DFT results

PBEsol run on Y3NiLiCuAl3 in #190 finished: volume = 18.9 Å³/atom
optPBE-vdW run on ordered PbS0.25Te0.75 in #123 finished: volume = 34.0 Å³/atom
HSE06 run on TaPd5Zn4 in P4/mmm finished: volume = 14.5 Å³/atom
MACE-MPA-0 (machine-learned potential) run on TiAgZn2 in Fm-3m finished: volume = 15.6 Å³/atom
PET-MAD-S 1.6 (machine-learned potential) run on Ga10N8AsP in C222 finished: volume = 13.0 Å³/atom
vdW-DF-C09 run on 2H-WTe2 in #194 finished: volume = 24.8 Å³/atom
PET-OMat-S (machine-learned potential) run on FeZn13 intermetallic in #12, -1.2% biaxial strain in the (001) plane finished: volume = 14.5 Å³/atom; vs experiment: unstrained FeZn13 (C2/m): volume = 14.66 Å³/atom (293 K, diffraction)
PBEsol+D3 run on MgSnCl6 in R-3 finished: volume = 22.7 Å³/atom
PBEsol run on CoPtPd2Si4 (cobalt platinum palladium silicide) in #6 finished: volume = 13.8 Å³/atom
PBEsol run on PdNi6 intermetallic in #166 finished: volume = 11.1 Å³/atom
r²SCAN run on MgCd5Te6 (magnesium cadmium telluride) in #156 finished: volume = 35.1 Å³/atom
PBEsol run on Ru2Al3 intermetallic in #139 finished: volume = 13.5 Å³/atom
HSE06 run on AlB2 in P6/mmm, -1% uniaxial strain along [1-100] finished: volume = 8.4 Å³/atom
rVV10 run on C10H12Br2CuN4O2 in #2 finished: volume = 10.6 Å³/atom; vs experiment: volume = 10.84 Å³/atom (123 K, diffraction)
LDA run on Li2WS4 (lithium tungsten sulfide) in #121 finished: volume = 22.2 Å³/atom
r²SCAN run on ordered Ta0.2Nb0.8Ru in #10, +2.4% uniaxial strain along [001] finished: volume = 15.9 Å³/atom
PET-OMAD-S (machine-learned potential) run on Ag3P11 (silver phosphide) in #8, at 1.5 GPa finished: volume = 19.3 Å³/atom; vs experiment: Ag3P11 (Cm) at ambient pressure: volume = 20.31 Å³/atom (diffraction)
r²SCAN run on VW3 intermetallic in #71, -2.4% biaxial strain in the (010) plane finished: volume = 14.9 Å³/atom
r²SCAN run on Hf2Zr2CrN5 (hafnium zirconium chromium nitride) in #71, no spin finished: volume = 11.3 Å³/atom
PET-OMat-S (machine-learned potential) run on NbMoC2 (niobium molybdenum carbide) in #187 finished: volume = 11.1 Å³/atom
optB88-vdW run on Mg2NiCu3 intermetallic in #166 finished: volume = 14.0 Å³/atom
EAM (force field) run on Pd5Al intermetallic in #65 finished: volume = 15.0 Å³/atom
PBEsol run on PrAg7O12 in Im-3, +2.25% uniaxial strain along [110] finished: volume = 12.0 Å³/atom
PBEsol run on ZnCN2 in #166 finished: volume = 10.4 Å³/atom; vs experiment: ZnCN2 (I-42d): volume = 13.16 Å³/atom (293 K, diffraction)
r²SCAN run on ordered HgS0.2Te0.8 in #44, +3% biaxial strain in the (010) plane finished: volume = 34.6 Å³/atom
MS0 run on AuGaTe2 (gold gallium telluride) in #122 finished: volume = 29.3 Å³/atom
r²SCAN run on ordered Si0.5Ge0.25Sn0.25 in #10, +0.5% biaxial strain in the (010) plane finished: volume = 24.3 Å³/atom
LDA run on ordered Sb2S1.5SeTe0.5 in #156, +1.5% uniaxial strain along [1-100] finished: volume = 25.6 Å³/atom
PBEsol run on NiAs-type BaO finished: volume = 19.9 Å³/atom
PBEsol run on La4Ag2CdGa in R-3m finished: volume = 26.8 Å³/atom
PBEsol run on ZrHfSiGe in Pmmm finished: volume = 17.9 Å³/atom
r²SCAN run on MnZn12 intermetallic in #204 finished: volume = 14.9 Å³/atom